First-principles data

SrNiBr6 (space group R-3m)
functional: HSE06
remark: doubtful: it relaxed to a cell whose proportions differ from the given one's by over 8%
theoretical E_g: 0.98 eV

ordered InP0.6As0.4 (space group I-4m2, tetragonal)
functional: r2SCAN
theoretical E_g: 0.62 eV
experiment: InP0.6As0.4 (alloy, F-43m): band gap 0.93 eV (film, 4 K, photoluminescence)

Mg-Sc-Zr compound MgSc4Zr (space group P4/mmm, tetragonal)
functional: SCAN+rVV10
theoretical E_g: 0.00 eV

Ga3AlN3Sb (space group R3m)
functional: optB88-vdW
theoretical E_g: 0.00 eV

MnO (space group Cmc21), -1% biaxial strain in the (001) plane
functional: r²SCAN0
theoretical E_g: 3.05 eV
experiment: unstrained MnO (Fm-3m): band gap 3.6 eV

Te2As2S (space group R-3m, rhombohedral), at 4 GPa
functional: ωB97X
theoretical E_g: 4.53 eV

OsSi2 (space group Fm-3m)
functional: r2SCAN
theoretical E_g: 0.00 eV
experiment: OsSi2 (Cmce): band gap 1.4 eV (approximate, from intrinsic conduction, high-temperature resistivity)

SnSiO4 (space group Cmmm)
functional: GW (G0W0 from r²SCAN)
theoretical E_g: 4.67 eV

Au-Cu-Co-Sn compound AuCuCoSn (space group P3m1, trigonal), at 15 GPa
functional: HSE06
theoretical E_g: 0.00 eV

CdZn3S3Se (space group R3m), +3% shear strain between [0001] and [11-20]
functional: HSE06
theoretical E_g: 2.31 eV

scheelite-type ScVO4 (space group I4_1/a, tetragonal), (001)-plane biaxial strain: -0.75%
functional: r²SCANh
theoretical E_g: 3.75 eV
experiment: unstrained ScVO4 (I41/amd): optical gap 3.49 eV (77 K, lowest band of the luminescence excitation spectrum)

Ni2CuSn (space group P4/mmm)
functional: HSE06
theoretical E_g: 0.00 eV

α-PbO2-type GeO2 (space group Pbcn, orthorhombic)
functional: PBEsol
theoretical E_g: 1.90 eV
experiment: GeO2 (rutile, P42/mnm): band gap 4.68 eV (10 K, optical absorption)

NbMo2Se2Te4 (space group P3m1, trigonal)
functional: PBEsol+DMFT
theoretical E_g: 0.00 eV

spinel Sn3N4 (space group Fd-3m)
functional: evGW@r²SCAN
theoretical E_g: 1.49 eV
experiment: band gap 1.55 eV (γ, spinel)

HfZrPtSe6 (space group P3m1)
functional: HSE06+D3(BJ)
theoretical E_g: 0.59 eV

CsKRb2Li4Te4 (space group I4mm, tetragonal)
functional: r2SCAN
theoretical E_g: 2.86 eV

PbRuTeO6 (space group P312, trigonal)
functional: HSE06
theoretical E_g: 1.75 eV

Mg2Si2PSb3 (space group C2)
functional: RS-DDH
theoretical E_g: 1.31 eV

SeO3 (space group Pnna, orthorhombic)
functional: r²SCAN+D4
theoretical E_g: 1.53 eV

SrZrAs2O8 (space group C2/m, monoclinic), at 12 GPa
functional: revPBE0
theoretical E_g: 6.41 eV

Cd2Hg3SSeTe3 (space group Cm, monoclinic)
functional: TPSS
theoretical E_g: 0.00 eV

ZrMoSe3Te (space group P3m1, trigonal), (0001)-plane biaxial strain: +1%
functional: GW (G0W0 from PBE)
theoretical E_g: 0.00 eV

barium zirconium lead oxide (Ba2ZrPbO6) (space group I4/m, tetragonal)
functional: HSE06
theoretical E_g: 3.70 eV

Sr3InO (space group Pm-3m)
functional: HSE06
theoretical E_g: 0.00 eV

Ba2AgO2Br (space group R-3m, rhombohedral)
functional: r²SCANh
theoretical E_g: 3.78 eV

tin iodide (SnI2) (space group P3m1, trigonal), at the lattice parameters of PbI2
functional: optB86b-vdW
theoretical E_g: 1.77 eV
experiment: unstrained SnI2 (C2/m): band gap 2.4 eV

zinc titanium nitride (ZnTiN2) (space group P3m1, trigonal), at the lattice parameters of ZnHfN2
functional: r2SCAN
theoretical E_g: 1.42 eV

ZrNi2P2 (space group I4/mmm), +1% biaxial strain in the (100) plane, other dimensions held
functional: r²SCAN+rVV10
theoretical E_g: 0.00 eV

magnesium calcium oxide (MgCaO2) (space group Pmmn, orthorhombic), at the lattice parameters of MgCdO2
functional: HSE06
theoretical E_g: 6.04 eV

Zr-Au-Ga compound ZrAuGa (space group F-43m, cubic)
functional: sX-LDA
theoretical E_g: 0.41 eV

ordered Cd0.4Hg0.6S (space group R3m, rhombohedral)
functional: PBE0+SOC
theoretical E_g: 1.54 eV